Al₂Gd (Fd3̄m, #227); rev-vdW-DF2; polycrystalline shear modulus G: 61.1 GPa; tensile modulus (isotropic): 145 GPa; isotropic transverse contraction ratio: 0.188; elastic constant C11: 165 GPa; elastic constant C12: 33.7 GPa; elastic constant C13: 33.7 GPa [expt.: C11 = 161 GPa, C12 = 34.92 GPa (4 K, measured elastic constants)]
NaCl-type rubidium bromide; BEEF-vdW; polycrystalline shear modulus G: 6.49 GPa; tensile modulus (isotropic): 16.5 GPa; isotropic transverse contraction ratio: 0.272; elastic constant C11: 28.5 GPa; elastic constant C12: 3.9 GPa; elastic constant C13: 3.9 GPa [expt.: shear modulus = 6.46 GPa (NaCl structure, polycrystal, 298 K, Voigt-Reuss-Hill average of single-crystal constants, from single-crystal elastic constants), Young's modulus = 16.71 GPa (NaCl structure, polycrystal, 298 K, Voigt-Reuss-Hill average of single-crystal constants, from single-crystal elastic constants), Poisson's ratio = 0.297 (rock salt, single crystal, 300 K, Hill average of measured single-crystal constants, ultrasonic pulse), C11 = 31.07 GPa (300 K), C12 = 5 GPa (cubic, single crystal, 300 K)]